DFT results

r2SCAN+SOC run on phi-AgIn2, uniaxial strain ε = +0.75% along [001] finished: cell volume per atom = 22.5 Å3/atom [lab value: unstrained AgIn2 (I4/mcm): volume 22.17 Å³/atom (diffraction)]
PET-OMat-S (machine-learned potential) run on NdAuAl (P-62m) finished: cell volume per atom = 22.7 Å3/atom
r2SCAN+SOC run on MgZr2Pt4Zn (R-3m) finished: cell volume per atom = 16.9 Å3/atom
LDA run on delta-TaN (Fm-3m) finished: cell volume per atom = 10.2 Å3/atom [lab value: TaN (P6/mmm): volume 11.28 Å³/atom (diffraction)]
PBEsol run on Sc2HfZr2Co2 (P1), uniaxial strain ε = +1% along [100] finished: cell volume per atom = 18.8 Å3/atom
PBEsol+SOC run on double perovskite Ba2UZnO6 finished: cell volume per atom = 14.5 Å3/atom
optPBE-vdW run on Ga3Al3As2Sb4 (P3m1) finished: cell volume per atom = 28.4 Å3/atom
r2SCAN run on WO2 (I41/amd) finished: cell volume per atom = 10.8 Å3/atom [lab value: WO2 (P21/c): volume 11.09 Å³/atom (diffraction)]
PBEsol run on TiMoMn4 (F-43m), +1.6% (001) biaxial strain finished: cell volume per atom = 12.3 Å3/atom
r2SCAN run on WPd7 (I4/mmm), at 3 gigapascals finished: cell volume per atom = 14.8 Å3/atom
HSE12s run on Mg2Ge3 (C2/m) finished: cell volume per atom = 19.4 Å3/atom
rev-vdW-DF2 run on Hf2TaSe6 (R-3) finished: cell volume per atom = 23.6 Å3/atom
PET-OMAD-S (machine-learned potential) run on Mg2IrRhZn4 (Amm2) finished: cell volume per atom = 16.1 Å3/atom
PBEsol run on MoIrCo5Al (Amm2) finished: cell volume per atom = 11.5 Å3/atom
r2SCAN run on NbIrCo2 (Amm2), uniaxial strain ε = -2% along [010] finished: cell volume per atom = 12.8 Å3/atom
PET-OMat-S (machine-learned potential) run on Y2C3N6 (R-3c) finished: cell volume per atom = 16.5 Å3/atom
LDA run on Ni4CuIn (F-43m) finished: cell volume per atom = 11.8 Å3/atom
WC run on CdHgZn2Te4 (Pm) finished: cell volume per atom = 30.8 Å3/atom
rev-vdW-DF2 run on Pt2S2SeTe (Cm) finished: cell volume per atom = 20.1 Å3/atom
CHGNet 0.3.0 (machine-learned potential) run on Cr2Ru (Fd-3m) finished: cell volume per atom = 12.3 Å3/atom
HSE06+D3 run on Sn3SiS4Se4 (P2/m), +1.5% (100) biaxial strain finished: cell volume per atom = 24.6 Å3/atom
r2SCAN run on ZrTiVN3 (P3m1), -4.5% biaxial strain in the (11-20) plane finished: cell volume per atom = 9.6 Å3/atom
r2SCAN run on LuHfNO2 (Imma), at 2.5 GPa finished: cell volume per atom = 12.5 Å3/atom
rMS-RPBEl run on TiRuAl5 (P4/mmm), -3% (001) biaxial strain finished: cell volume per atom = 15.7 Å3/atom
LDA run on CrPS3 (C2/m) finished: cell volume per atom = 17.3 Å3/atom
WC run on rutile-type ZrO2 finished: cell volume per atom = 12.6 Å3/atom [lab value: ZrO2 (P21/c): volume 11.74 Å³/atom (diffraction)]
r2SCAN run on LaAg2AlPb (I41/amd) finished: cell volume per atom = 23.7 Å3/atom
BEEF-vdW run on Co2Al (P63/mmc) finished: cell volume per atom = 11.7 Å3/atom
PET-OMat-S (machine-learned potential) run on CsMnFeO6 (P-31m) (remark: not the ground state) finished: cell volume per atom = 16.3 Å3/atom
PET-OMat-S (machine-learned potential) run on Ti3Cu4 (I4/mmm), +1.5% uniaxial strain along [110] finished: cell volume per atom = 14.1 Å3/atom [lab value: unstrained Ti3Cu4 (I4/mmm): volume 13.86 Å³/atom (diffraction)]
PET-MAD-S 1.6 (machine-learned potential) run on Cu3Ni3Sn2 (Pm), +1.2% biaxial strain in the (010) plane finished: cell volume per atom = 13.3 Å3/atom
MACE-MPA-0 (machine-learned potential) run on Sn3As4 (P-43m), at 2 gigapascals finished: cell volume per atom = 27.9 Å3/atom